First-principles data

## H2N–Si–O–Si(O)(O)–F dimer under +0.5% strain
DFT (PBE) results
strain and steric energy penalty: 0.12 eV per dimer
ionization energy EI: 5.00 eV

## IrSb [P63/mmc], (10-10) surface
PET-MAD, on a structure that it relaxed and DFT didn't results
adsorption energy of atomic oxygen with the structure optimized and evaluated by a machine-learning potential: 1.52 eV
OH adsorption energy from relaxation with a machine-learned potential: 0.38 eV
MLP-predicted Ead of O minus that of OH on the MLP-relaxed structure: 1.14 eV

## gallium aluminum oxide Ga9Al7O24 [Pm, no. 6]
r2SCAN meta-GGA results
total magnetic moment per atom: 0.00 μB per atom

## silver gallium sulfide Ag9GaS6 [P213, no. 198]
r2SCAN+rVV10 results
shallow-donor binding energy in the hydrogenic effective-mass approximation: 14.08 meV
hydrogenic donor radius: 35.0 angstrom
ε_static (point-charge screening): 14.6

## ScInSeBr2 [Pnma, no. 62]
r2SCAN+rVV10 results
ρ_calc: 4.71 g cm⁻³
E_hull (compound itself excluded from the hull): 13 meV per atom
cohesive energy per atom: 3.99 eV per atom

## scandium tin boride Sc3SnB [Pm-3m, no. 221]
r2SCAN+rVV10 results
atomic volume: 19.9 A^3/atom
observed: volume 19.10 Å³/atom (diffraction)

## Ba4La2Bi3 [Fmmm]
DFT (PBE) results
ρ_calc: 6.37 g cm⁻³
cohesive energy per atom: 3.39 eV per atom
DOS at the Fermi level: 0.91 per eV per atom

## RbLaS2 [R-3m]
HSE06 hybrid DFT results
computed energy band gap: 3.50 eV
observed: RbLaS2 (R-3m): band gap 3.84 eV (doped, band edge in photoluminescence excitation)